Calculated properties

crystal	space group	functional	result	experimental value
rock-salt LaS	Fm-3m	PBE	bulk modulus 81 GPa	bulk modulus 89 GPa (powder, synchrotron X-ray diffraction in a diamond anvil cell)
BaMgHg₂O₄ (barium magnesium mercury oxide)	I4/mcm, tetragonal	r²SCAN+rVV10	density 7.23 g/cm³; energy above competing phases 62 meV/atom; cohesive energy 3.82 eV/atom	-
K₂Au₂SnS₄ (potassium gold tin sulfide)	Fddd, orthorhombic	r2SCAN	energy of formation -0.78 eV per atom	-
La₂Co₂O₅ (lanthanum cobalt oxide)	Ima2, orthorhombic	r²SCAN+U	volume 13.7 Å³ per atom	-
CaMg₄O₅ (calcium magnesium oxide)	C2/m, monoclinic	HSE06	calculated least direct gap 6.08 eV	-
weberite-type Na₂Te₂O₇	-	r2SCAN	calculated least direct gap 1.62 eV	-
Ta-W-Os compound Ta₂WOs	Fm3̄m, cubic	PBE	density 18.46 g/cm³; energy above competing phases -48 meV/atom; cohesive energy 8.56 eV/atom; states at Fermi level 0.25 per eV per atom	-
Nb₃Co₃Be₂P (niobium cobalt beryllium phosphide)	P6̄, hexagonal	r2SCAN	density 7.55 g/cm³; cohesive energy 5.42 eV/atom; states at Fermi level 0.40 per eV per atom	-